When strontium cadmium antimonide (SrCd$_2$Sb$_2$) (P$\bar{3}$m1) is calculated with r²SCAN+D3, the lattice constant a is 4.719 Å and the lattice constant c is 7.805 Å. Measurements on it find a = 4.709, c = 7.822 Å (diffraction).
We ran B3LYP on bismuth molybdenum oxide (Bi$_2$Mo$_2$O$_9$) (P2$_1$/c) and found that its energy of formation is -1.83 eV/atom.
When bismuthyl iodate (Pca2$_1$) is calculated with r²SCAN, the theoretical least direct gap is 3.14 eV.
We ran r²SCAN0 on potassium enneahydridorhenate (P$\bar{6}$2m) (at the r2SCAN geometry) and found that its theoretical least direct gap is 7.48 eV.
When ReO3-type scandium(III) fluoride is calculated with revPBE, the lattice constant a is 4.097 Å. When it is measured, a = 4.013 Å (300 K, diffraction).
We ran GGA-PBE on Tl2CeP2S7 (P21/c) and found that its lattice constant a is 9.842 Å, its lattice constant b is 6.794 Å, its lattice constant c is 21.501 Å and its cell angle β is 110.18 degrees.
When Tl$_6$SI$_4$ (P4/mnc) is calculated with r²SCAN, the energy of formation is -0.69 eV/atom. When it is measured, the formation enthalpy is -595.1 kJ/mol (298 K, EMF).
When yttrium gallium garnet (YGG) is calculated with r²SCAN+D3, the bulk modulus is 179 GPa. As measured, it has a bulk modulus of 175 GPa (garnet, single crystal, from measured elastic constants, Brillouin scattering).
We ran PBE0 on CdI2-type germanium(II) iodide (P$\bar{3}$m1) and found that its lattice constant a is 4.277 Å and its lattice constant c is 7.567 Å. Measurements on GeI2 (P-3m1) find a = 4.249, c = 6.833 Å (hexagonal, single crystal).
When L12 PdCu$_3$ (Pm$\bar{3}$m) is calculated with r²SCAN0, the lattice constant a is 3.684 Å. As measured, it has a = 3.662 Å (α', ordered Cu3Au type).
We ran revPBE+D3 on plumbous oxide (P4/nmm) and found that its energy of formation is -1.05 eV/atom. Experiment gives it a formation enthalpy of -52.4 kcal/mol, or -1.136 eV/atom (red, II).
We ran r²SCAN+rVV10 on SrCu2O2 (I41/amd) and found that its volume is 14.3 Å³/atom.